Formula  Space group  System  Theory  Remark  Result  measured
tetragonal AlSe2Sn  I4/mcm, No. 140  -  TM  -  volume per atom 25.4 Å³ per atom  -
Ta2Li  P21/m  at 10 GPa  CHGNet 0.3.0 (machine-learned potential)  doubtful: it relaxed to a cell whose proportions differ from the given one's by over 8%; without LO-TO splitting  top zone-centre optical mode 441 cm⁻¹  -
tetragonal Ge2PdTa  P4/nmm, No. 129  -  PET-OMat-S (machine-learned potential)  -  formation energy from the elements -0.25 eV/atom  -
hexagonal AuI2K  P63/mmc, No. 194  -  HSE06  without LO-TO splitting  top zone-centre optical mode 206 cm⁻¹  -
cubic F3TlZn  Pm-3m, No. 221  -  r2SCAN  -  volume per atom 14.0 Å³ per atom  -
tetragonal CoSc2  I4/mcm, No. 140  -  MS-B86bl  -  volume per atom 18.9 Å³ per atom  volume = 19.04 Å³/atom (diffraction)
triclinic Al3GaO12Y4  P-1, No. 2  -  MACE-MPA-0+D3(BJ) (machine-learned potential)  -  volume per atom 10.5 Å³ per atom  -
rhombohedral Mg3Rh4Ti  R-3m, No. 166  -  r2SCAN  -  phonon-limited basal-plane resistivity at room temperature 6.281 μΩ cm; c-axis resistivity due to electron-phonon scattering at room temperature 7.272 μΩ cm; electron-phonon coupling constant λ 0.160; electron mean free path λ (300 K) 17.96 nm  -
BaAgGa3  I4mm  -  HSE06  -  formation energy from the elements -0.39 eV/atom  -
trigonal Au2Ga2SrY  P-3m1, No. 164  -  LDA  -  mean density of states in a window of roughly ±0.2 eV centred on EF 0.483 states/eV per atom  -
trigonal AlBNP  P3m1, No. 156  -  PET-OMAD-S (machine-learned potential)  -  volume per atom 11.4 Å³ per atom  -
monoclinic AgKMgS2  P2/c, No. 13  -  DD-RSH-CAM  -  calculated band-gap energy 4.17 eV  -
tetragonal AgCuIr2  P4/mmm, No. 123  -  HSEsol  -  C44 76.07 GPa  -
CaSiTeO6  P-6c2  +1.5% uniaxial strain along [0001]  PBEsol  -  softest optical mode frequency at q = 0 (negative if unstable) 59.04 cm⁻¹; average ε∞ 3.468; long-wavelength refractive index n∞ averaged over polarisation directions 1.862; signed birefringence (nε − nω) -0.175  -
cubic AuMgZnZr  F-43m, No. 216  -  LDA (VWN)+SOC  -  mean density of states in a window of roughly ±0.2 eV centred on EF 0.411 states/eV per atom; mean carrier speed at the Fermi energy 5.595 10⁵ m/s  -
MgTiPtCu  F-43m  on the lattice of MgTiPtPd  r2SCAN  -  mean NN distance 2.725 Å; mean bond length between the Cu site and its 8 nearest neighbours 2.725 Å  -
tetragonal As4BeGe2Mg  I-4, No. 82  -  HSE06  -  formation energy from the elements -0.26 eV/atom  -
tetragonal AsCa2LiO  P4/mmm, No. 123  on the lattice of LiCa2PO  CAM-B3LYP  -  calculated band-gap energy 3.67 eV  -
CaNa2S2  P-3m1  -  r2SCAN+D3(BJ)  -  formation energy from the elements -1.78 eV/atom  -
monoclinic S2SnTe2W  C2, No. 5  -  PET-OMat-S (machine-learned potential)  -  volume per atom 39.9 Å³ per atom  -
Y2W2S9  P-1  -  PBEsol  -  bulk modulus K 49 GPa  -
rhombohedral CsF6Os  R-3m, No. 166  on the lattice of FrOsF6  mBJ  -  calculated band-gap energy 3.74 eV  -
NiWO4  P2/c  +2% biaxial strain in the (001) plane  PBEsol0  not the ground state  largest on-site spin moment 1.745 Bohr magnetons  NiWO4 (P2/c): ordered moment = 2.25 μB (for Ni, by neutron diffraction, on a single crystal)
hexagonal CW  -  -1.5% biaxial strain in the (11-20) plane  r2SCAN+SOC  -  volume per atom 10.2 Å³ per atom  unstrained CW (P-6m2): volume = 10.38 Å³/atom (diffraction)